Calculated properties

As measured, WS2 (R3m) has a volume of 17.74 Å³/atom (diffraction). MACE-MPA-0+D3(BJ) (machine-learned potential) gives 3R-WS2 a volume of 17.7 Å³/atom.